DFT results

Formula, Symmetry, Case, measured, Functional, Remark, Result
Sr8H8Br7Cl, "C2/m, monoclinic", mid pair, -, LDA, -, theoretical widest band gap in the vicinity of the Fermi level 3.763 eV; theoretical gap between the highest occupied and lowest unoccupied levels 3.763 eV
orthorhombic silicon disulfide, -, "substitutional Se on the S site (Se_S), substituted fraction x = 1/24", -, HSE06@PBE, -, theoretical widest band gap in the vicinity of the Fermi level 3.611 eV; theoretical gap between the highest occupied and lowest unoccupied levels 3.611 eV
In3Ga4AlN8, "Pm, monoclinic", -, -, LDA, -, theoretical widest band gap in the vicinity of the Fermi level 0.867 eV; theoretical gap between the highest occupied and lowest unoccupied levels 0.867 eV
HgZnS2, R3m, "neutral Hg vacancy, 28-atom cell", -, HSE06, "doubtful: the moment doesn't fit the electron count, so bands are partly filled on this k-mesh", theoretical widest band gap in the vicinity of the Fermi level 1.421 eV; theoretical gap between the highest occupied and lowest unoccupied levels 0.000 eV; M_tot per cell 0.750 Bohr magnetons; largest atomic spin magnetic moment 0.130 Bohr magnetons
In2GaAlN4, "P3m1, trigonal", -, -, PBE, -, theoretical widest band gap in the vicinity of the Fermi level 0.420 eV; theoretical gap between the highest occupied and lowest unoccupied levels 0.420 eV
Fe2TeSO8F2, C2, "neutral O interstitial, 28-atom cell", -, PBE, -, theoretical widest band gap in the vicinity of the Fermi level 0.805 eV; theoretical gap between the highest occupied and lowest unoccupied levels 0.805 eV
BiSb3Se2Te4, -, "substitutional Pb on the Sb site (Pb_Sb) (site 1 of 3) in a sheet, substituted fraction x = 1/6", -, PBE, "doubtful: the moment doesn't fit the electron count, so bands are partly filled on this k-mesh", theoretical widest band gap in the vicinity of the Fermi level 0.586 eV; theoretical gap between the highest occupied and lowest unoccupied levels 0.000 eV
rutile stannic oxide, -, "substitutional Si on the Sn site (Si_Sn), substituted fraction x = 1/8", "undoped SnO2 (rutile, P42/mnm): band gap = 3.8 eV (powder, UV-vis-NIR diffuse reflectance)", HSE06@PBE, -, theoretical widest band gap in the vicinity of the Fermi level 2.614 eV; theoretical gap between the highest occupied and lowest unoccupied levels 2.614 eV
stishovite (SiO2), P42/mnm, -, "optical gap = 8.75 eV (single crystal, 290 K, optical absorption threshold)", HSE06@PBE, -, theoretical widest band gap in the vicinity of the Fermi level 7.522 eV; theoretical gap between the highest occupied and lowest unoccupied levels 7.522 eV
WSSe, P-6m2, "neutral Se-on-S antisite, 24-atom cell", "WSSe (P3m1): optical gap = 1.89 eV (film, 1 layer, 4 K, reflectance contrast and photoluminescence)", PBE0@PBE, -, theoretical widest band gap in the vicinity of the Fermi level 1.969 eV; theoretical gap between the highest occupied and lowest unoccupied levels 1.969 eV
LiI (lithium iodide), "P63mc, hexagonal", at a (0001) biaxial strain of -1.2%, "LiI (P63mc): optical gap = 6.12 eV (film, exciton spectrum)", r²SCAN+D3(BJ), -, theoretical widest band gap in the vicinity of the Fermi level 5.036 eV; theoretical gap between the highest occupied and lowest unoccupied levels 5.036 eV
Cu2InAlO4, "C2/m, monoclinic", "neutral In vacancy (V_In), biaxial ε∥ = -0.5%, (001) plane in the ordered lattice's basis, cell size 32 atoms", -, HSE06, -, theoretical widest band gap in the vicinity of the Fermi level 1.154 eV; theoretical gap between the highest occupied and lowest unoccupied levels 0.000 eV; M_tot per cell 3 Bohr magnetons; largest atomic spin magnetic moment 0.380 Bohr magnetons
GaAl7As4Sb4, "Cm, monoclinic", -, -, PBE, -, theoretical widest band gap in the vicinity of the Fermi level 0.507 eV; theoretical gap between the highest occupied and lowest unoccupied levels 0.507 eV
Rh2O3(II)-type indium(III) oxide, -, "substitutional F on the O site (F_O) (site 1 of 2), substituted fraction x = 1/24", undoped In2O3 (Ia-3): band gap = 2.6 eV, LDA, -, theoretical widest band gap in the vicinity of the Fermi level 0.896 eV; theoretical gap between the highest occupied and lowest unoccupied levels 0.000 eV
GaAl5P4Sb2, "P1, triclinic", -, -, HSE06, -, theoretical widest band gap in the vicinity of the Fermi level 1.085 eV; theoretical gap between the highest occupied and lowest unoccupied levels 1.085 eV
WMoSSe3, "P3m1, trigonal", -, -, GFN1-xTB (tight binding), -, theoretical widest band gap in the vicinity of the Fermi level 0.701 eV; theoretical gap between the highest occupied and lowest unoccupied levels 0.701 eV
cubic indium(III) phosphide, "F-43m, cubic", "substitutional As on the P site (As_P), substituted fraction x = 1/16", undoped InP (F-43m): band gap = 1.3 eV (300 K), HSE06@PBE, -, theoretical widest band gap in the vicinity of the Fermi level 0.991 eV; theoretical gap between the highest occupied and lowest unoccupied levels 0.991 eV
KTaO3 (KTO), "Pm-3m, cubic", "substitutional As on the O site (As_O), substituted fraction x = 1/24", KTaO3 (Pm-3m): band gap = 3.5 eV (n-type), rSCAN, -, theoretical widest band gap in the vicinity of the Fermi level 0.678 eV; theoretical gap between the highest occupied and lowest unoccupied levels 0.000 eV
ordered ZnS0.5Se0.5, "P-4m2, tetragonal", "neutral S antisite on the Se site (S_Se), periodic cell with 32 atoms", -, PBEsol, -, theoretical widest band gap in the vicinity of the Fermi level 1.565 eV; theoretical gap between the highest occupied and lowest unoccupied levels 1.565 eV
Ga2AlN3, Imm2, "Hg substituting for Ga, 1 in 10", "Ga2AlN3 (alloy, P63mc): band gap = 4.09 eV (film, photoluminescence peak)", optB88-vdW, -, theoretical widest band gap in the vicinity of the Fermi level 1.852 eV; theoretical gap between the highest occupied and lowest unoccupied levels 0.000 eV
ordered Mg0.4Zn0.6O, "Imm2, orthorhombic", -, "Mg0.4Zn0.6O (alloy, wurtzite, P63mc): optical gap = 4.35 eV (film, 298 K, approximate, excitonic absorption edge, barrier layers, optical transmittance)", PBEsol+D3(BJ), -, theoretical widest band gap in the vicinity of the Fermi level 1.680 eV; theoretical gap between the highest occupied and lowest unoccupied levels 1.680 eV
Li3Al2GaO6, "C2/m, monoclinic", -, -, PBE, -, theoretical widest band gap in the vicinity of the Fermi level 5.303 eV; theoretical gap between the highest occupied and lowest unoccupied levels 5.303 eV
layered LCO, "R-3m, rhombohedral", "substitutional P on the O site (P_O), substituted fraction x = 1/14", -, HSEsol, doubtful, theoretical widest band gap in the vicinity of the Fermi level 1.546 eV
Sb2SSeI2, P21/m, "Ti substituting for Sb (3-fold site), 1 in 8", -, r²SCAN+rVV10, -, theoretical widest band gap in the vicinity of the Fermi level 0.743 eV; theoretical gap between the highest occupied and lowest unoccupied levels 0.445 eV
HfTiZr2O8, "I-42m, tetragonal", "neutral Zr vacancy (V_Zr), periodic cell with 24 atoms", -, PBEsol, -, theoretical widest band gap in the vicinity of the Fermi level 2.966 eV; theoretical gap between the highest occupied and lowest unoccupied levels 0.000 eV
half-Heusler TiPtGe, "F-43m, cubic", "substitutional Ir on the Pt site (Ir_Pt), substituted fraction x = 1/8", -, PBEsol, -, theoretical widest band gap in the vicinity of the Fermi level 0.814 eV; theoretical gap between the highest occupied and lowest unoccupied levels 0.000 eV
Cu2AlGaO4, P-3m1, "neutral Cu-on-Ga antisite, 32-atom cell", "undoped CuAl0.5Ga0.5O2 (alloy, R-3m): band gap = 2.84 eV (optical absorption)", PBE, -, theoretical widest band gap in the vicinity of the Fermi level 0.796 eV; theoretical gap between the highest occupied and lowest unoccupied levels 0.000 eV
Al5P4As, I-4m2, -, -, PBE, -, theoretical widest band gap in the vicinity of the Fermi level 1.498 eV; theoretical gap between the highest occupied and lowest unoccupied levels 1.498 eV
Cd4Zn2SSe5, P3m1, "Mg substituting for Zn (site 2 of 2), 1 in 6", -, HSE06@PBE, -, theoretical widest band gap in the vicinity of the Fermi level 1.574 eV; theoretical gap between the highest occupied and lowest unoccupied levels 1.574 eV
hexagonal GST-147, "P-3m1, trigonal", "substitutional P on the Te site (P_Te) (site 1 of 4), substituted fraction x = 1/28", "GeSb4Te7 (amorphous): optical gap = 0.5 eV (film, optical transmission)", vdW-DF2, -, theoretical widest band gap in the vicinity of the Fermi level 0.246 eV; theoretical gap between the highest occupied and lowest unoccupied levels 0.000 eV
CuCrS2 (copper chromium disulfide), "R3m, rhombohedral", "neutral S antisite on the Cu site (S_Cu), (0001)-oriented, in-plane biaxial strain of +3%, supercell size 28 atoms", "CuCrS2 (R3m): band gap = 0.83 eV (nanostructure, UV-vis-NIR absorption)", B3LYP, -, theoretical widest band gap in the vicinity of the Fermi level 1.285 eV; theoretical gap between the highest occupied and lowest unoccupied levels 1.285 eV; M_tot per cell 20 Bohr magnetons; largest atomic spin magnetic moment 3.048 Bohr magnetons
KBr (potassium bromide), "R-3m, rhombohedral", "substitutional Ba on the K site (Ba_K), 6.25% Ba-doped, under -2.4% (111) epitaxial strain", "undoped KBr (NaCl structure, Fm-3m): band gap = 7.5 eV (approximate value)", HSE06, -, theoretical widest band gap in the vicinity of the Fermi level 5.083 eV; theoretical gap between the highest occupied and lowest unoccupied levels 0.000 eV; M_tot per cell 0.998 Bohr magnetons; largest atomic spin magnetic moment 0.007 Bohr magnetons